Compound, Symmetry, System, Theory, Volume [A^3/atom], experiment
WMo3S8, Imm2, -2.25% biaxial strain in the (010) plane, PBE+D3(BJ), 16.7, -
Y3LuO6, R3, -, GGA-PBE, 14.5, -
W2CrAlN2, P4mm, -, GGA-PBEsol, 11.1, -
pyrite-type germanium dioxide, -, -, rigid-ion Morse (force field), 8.9, GeO2 (P42/mnm): volume = 9.26 Å³/atom (diffraction)
NiAg2, Immm, -, GGA-PBEsol, 14.5, -
CdPbAs2, P-4m2, -, GGA-PBE, 31.2, -
CoPt2NiSi4, Pm, at p = 1.5 GPa, r²SCAN, 13.3, -
Sr3Co2O5Cl2, I4/mmm, biaxially strained by +2% in the (001) plane, MACE-MPA-0 (machine-learned potential), 16.5, unstrained Sr3Co2O5Cl2 (I4/mmm): volume = 15.33 Å³/atom (diffraction)
TiCu, R-3m, -, PET-MAD-S 1.6 (machine-learned potential), 14.1, TiCu (P4/mmm): volume = 14.08 Å³/atom (diffraction)
β-NaS, P63/mmc, +1% biaxial strain in the (0001) plane, PET-OMat-S (machine-learned potential), 23.0, unstrained NaS (R-3m): volume = 26.23 Å³/atom (diffraction)
Na2TaNbO6, P4/mmm, -, SevenNet-l3i5 (machine-learned potential), 12.8, -
MgO, R-3m, -, rigid-ion Morse (force field), 9.6, "MgO (Fm-3m): volume = 9.34 Å³/atom (300 K, diffraction)"